HfNi5 [F-43m] | r2SCAN | net magnetization: 0.24 Bohr magnetons per atom
Sr4MgRe2O12 [R-3m] | r2SCAN | formation energy per atom: -2.66 eV/atom
ZnTe(110) slab | HSE06, with the vacuum from r²SCAN+rVV10 | ionisation energy calculated with HSE06: 5.64 eV | HSE06 electron affinity: 3.33 eV; vs observed: ionisation energy 5.76 eV ((110) face); ZnTe (F-43m): electron affinity 3.5 eV (approximate value)
PuRhBi [F-43m] | r2SCAN (remark: the magnetic order is undecided) | net magnetization: 0.00 Bohr magnetons per atom
NbP [Fm-3m] | r²SCAN+rVV10 | net magnetization: 0.00 Bohr magnetons per atom
GaN: GaN with 1 In, 2 N and 1 Si added, and 2 Ga removed, in charge state +1, structure 42f30b | PBEsol | energy relative to the initial configuration: -0.60 eV
silicon-doped BP with a dopant concentration of 10^18.54 cm⁻³, annealed at 700 °C after growth at 1100 °C, an anion share of 1 and a hydrogen partial pressure of 10^−1 bar | r²SCAN (remark: an upper limit) | common logarithm of the number of holes per cubic centimeter: 0.0000
Au3Zn3Ga4(110) slab [Im-3m] | r²SCAN+rVV10 | WF: 4.36 eV
c-Zr3N4 [I-43d] | r2SCAN | volume per atom: 11.1 Å³ per atom; vs observed: volume 10.94 Å³/atom (diffraction)
Cu/Rh/Ru(0001) at 0 °C | RPBE energies in a Boltzmann average over cells with 0 to 3 CO | coverage of CO: 0.24 ML
CeRuGe(001) slab [P4/nmm] | r2SCAN | surface energy per unit area: 0.56 J/m^2
Cu4ZrS4 [P-43m] | r²SCAN+rVV10 | net magnetization: 0.00 Bohr magnetons per atom